DFT results

CAM-B3LYP run on HgTe (space group F-43m) finished: volume = 35.3 Å^3/atom [measured: volume 33.50 Å³/atom (diffraction)]